| formula | space group | theory | mean atomic volume [Å³/atom] | measured |
|---|---|---|---|---|
| AlIn3N4 | P-43m | PBEsol | 14.1 | - |
| orthorhombic cadmium stannate | - | PBEsol | 12.6 | volume 12.51 Å³/atom (diffraction) |
| GeSi3O8 | P3 | MACE-MPA-0+D3(BJ) (machine-learned potential) | 16.2 | - |
| MgAl4 | R-3m | PBE | 17.6 | - |
| Zr2O2STe | P21 | MACE-MPA-0 (machine-learned potential) | 16.8 | - |
| Bi4SeS4Te | Cm | PET-OMat-S+D3(BJ) (machine-learned potential) | 27.4 | - |
| SrNb3C6 | R3m | PBE | 12.8 | - |
| LiZn3 | P63/mmc | PBE | 14.5 | - |
| In2GaAlSbAs3 | Cm | PET-OMAD-S (machine-learned potential) | 26.9 | - |
| GaAl2PAs2 | P3m1 | PET-MAD-S 1.6 (machine-learned potential) | 22.0 | - |
| Pb3Se2Te | Immm | r2SCAN | 31.3 | - |
| L12 MgAg3 | - | PBEsol | 17.0 | volume 17.34 Å³/atom (diffraction) |
| K3NaH4 | Pm-3m | PBEsol | 20.2 | - |
| InSbTe3 | R3m | PBE+D3(BJ) | 30.8 | - |
| Be2LaYO5 | Cc | PBEsol | 10.7 | - |
| InAlO3 | P63/mmc | PBEsol | 10.9 | - |
| SrCd2Sb2 | P-3m1 | PBEsol | 29.7 | volume 30.04 Å³/atom (diffraction) |
| AlGaB3N2P3 | Cm | MACE-MPA-0 (machine-learned potential) | 12.6 | - |
| AlInGaAs3 | Cc | GFN1-xTB (tight binding) | 23.5 | - |
| In3PAsSb | P3m1 | PBEsol | 29.3 | - |
| Cd3HgSeTe3 | R3m | PET-MAD-S 1.6 (machine-learned potential) | 33.7 | - |
| TaWSi4 | F222 | PBEsol | 13.9 | - |
| TiGe3O8 | P3m1 | rigid-ion Morse (force field) | 21.4 | - |
| beta-zirconium nitride iodide | - | PET-OMat-S+D3(BJ) (machine-learned potential) | 20.7 | - |
| ZnCdSn2As2P2 | P1 | optB88-vdW | 26.7 | - |
| Ta2MoReS4Te4 | Pm | PBE+D3(BJ) | 21.1 | - |
| Sb2SeTe2 | R3m | MACE-MPA-0+D3(BJ) (machine-learned potential) | 29.5 | Sb2SeTe2 (R-3m): volume 30.32 Å³/atom (302 K, diffraction) |
| Pb | Fm-3m | PET-OMAD-S (machine-learned potential) | 30.1 | volume 30.32 Å³/atom (diffraction) |
| AlGa2P3 | Cmc21 | PBEsol | 20.6 | - |
| In3P2Sb | Pm | PET-OMat-S (machine-learned potential) | 29.5 | - |
| GeSn2N4 | Pm | PBEsol | 14.8 | - |
| CoAl (cobalt aluminide) | R-3m | CHGNet 0.3.0 (machine-learned potential) | 12.4 | - |